LDA run on Sn3S4Se2 [P3m1] finished: calculated smallest direct gap = 1.043 eV
PBE run on BaCuGaP2 [I-4m2], +3.38% shear strain between [100] and [001] finished: average nearest-neighbor distance = 2.620 Å, minimum first-shell distance around Ga = 2.422 Å, distance from gallium to the furthest atom in its first coordination sphere = 2.499 Å
AM05 run on TiHfSr2O6 [P4/mmm] finished: volume = 12.9 Å^3/atom
PET-OMAD-S (machine-learned potential) run on YSc6N7 [R-3m] finished: elastic stiffness c44 = 158.1 GPa, VRH Poisson's ratio = 0.183, polycrystalline longitudinal elastic wave velocity v_l = 9.306 km s⁻¹, v_t (polycrystal) = 5.798 km s⁻¹, Debye temperature derived from elastic moduli = 840.9 K
HSE06 run on Cd3ZnS3Se [Pm], +1.5% uniaxial strain along [010] finished: calculated band gap = 2.23 eV
LDA run on Pb2KCsI6 [P4/mmm] finished: CBM effective mass = 0.15 m0
HSE06@PBE run on Mo2AlNaO8 [P2], in the AgAlMo2O8 lattice finished: calculated band gap = 4.05 eV; vs experimental value: unstrained Mo2AlNaO8 (monoclinic, C2/c): optical gap 4.5 eV (ceramic, diffuse reflectance)
rev-vdW-DF2 run on WTaN2 [Pmm2], -3% biaxial strain parallel to (100) finished: volume = 10.0 Å^3/atom
PET-OMat-S (machine-learned potential) run on AlNi [Pm-3m], in the PdAl lattice finished: polycrystalline longitudinal elastic wave velocity v_l = 4.734 km s⁻¹, v_t (polycrystal) = 2.734 km s⁻¹, Debye temperature derived from elastic moduli = 370.1 K
r2SCAN run on MnSrCO2 [Pmmm], +2% axial strain along [100] at fixed cross-section finished: magnetic moment per atom = 0.00 μB/atom
PBEsol run on high-temperature V3O5 [C2/c] finished: volume = 10.0 Å^3/atom; vs experimental value: volume 10.17 Å³/atom (diffraction)
r2SCAN run on Cr3TiN2 [Imm2], in the TiMo3N2 lattice (remark: doubtful) finished: density of states within about 0.2 eV of the Fermi energy = 1.058 states/eV per atom
PBEsol run on CuIr [R-3m] finished: calculated band gap = 0.00 eV
SevenNet-l3i5 (machine-learned potential) run on NiIrFe2 [P2/m] (remark: not the ground state) finished: volume = 12.0 Å^3/atom
r2SCAN run on LaPb2TaO6 [Pmm2] (remark: doubtful: it includes the strain energy of another functional's geometry) finished: enthalpy of formation = -2.49 eV/atom
LDA run on Na3As [P63/mmc] finished: calculated smallest direct gap = 0.185 eV
r2SCAN run on rutile MoO2 [P42/mnm] finished: magnetic moment per atom = 0.67 μB/atom
PBE run on NbGaC2 [P63mc] finished: volume = 13.9 Å^3/atom
PBEsol run on NiAg2Ir [Pmm2], under 12 GPa pressure finished: lattice parameter a = 2.653 Å, b lattice parameter = 4.353 Å, lattice constant c = 4.725 Å, volumetric mass density = 14.20 g/cm³, average nearest-neighbor distance = 2.626 Å, average nearest-neighbor distance at the 12-coordinate Ir site = 2.677 Å
PBE run on NbZrF6 [Fm-3m], in the ZrVF6 lattice finished: calculated band gap = 0.00 eV
MACE-MPA-0 (machine-learned potential) run on NiFe2 [P-3m1] finished: enthalpy of formation = 0.06 eV/atom
r2SCAN run on NbTaLi2O6 [C2], -1.5% biaxial strain parallel to (001) finished: volume = 11.6 Å^3/atom
EAM (force field) run on Ti2Al3 [R-3m] (remark: without LO-TO splitting) finished: maximum zone-center phonon frequency (no LO-TO splitting) = 273 cm^-1
r2SCAN run on ordered TiSi0.5Ge0.5 [C2/m], under +5.4% shear between [001] and [010] (remark: doubtful) finished: mean carrier speed at the Fermi energy = 3.719 10⁵ m/s
PBE+U run on SrFe2Mn2O8 [R-3] finished: largest local magnetic moment (spin contribution) = 4.130 Bohr magnetons
PBE+U run on cubic SrTiO3 [Pm-3m], -0.8% uniaxial strain along [111] finished: calculated smallest direct gap = 2.478 eV; vs experimental value: unstrained SrTiO3 (perovskite, Pm-3m): smallest direct gap 3.75 eV (ellipsometry)
r2SCAN run on Ruddlesden–Popper Zr2Ba3O7 finished: volumetric mass density = 6.076 g/cm³, average nearest-neighbor distance = 2.263 Å, lattice parameter a = 4.203 Å, lattice constant c = 21.85 Å
PET-OMAD-S (machine-learned potential) run on Al3GaAsSb3 [Cm], -2% biaxial strain parallel to (100) finished: energy relative to the unstrained structure = 8.172 meV atom⁻¹, avg. in-plane stress (+ = tension) = -2.439 GPa
PBEsol run on Ti3NbC4 [Pmmm], -2.4% biaxial strain parallel to (001) finished: calculated band gap = 0.00 eV
PW91 run on NbHf4C5 [R-3m] finished: density of states within about 0.2 eV of the Fermi energy = 0.233 states/eV per atom
PBEsol run on Hg5MgSe3Te3 [P3m1], in the MgCd5Se3Te3 lattice (remark: doubtful: the k-mesh, or the interpolation on it, may be too coarse) finished: G_H = 10.59 GPa, VRH-averaged elastic modulus E = 29.57 GPa, elastic stiffness c11 = 62.17 GPa, elastic stiffness c12 = 47.02 GPa, VRH Poisson's ratio = 0.396, polycrystalline longitudinal elastic wave velocity v_l = 2.882 km s⁻¹
r2SCAN run on Sb [P4/mmm] (remark: doubtful: the k-mesh, or the interpolation on it, may be too coarse) finished: density of states within about 0.4 eV of the Fermi energy = 0.472 states/eV per atom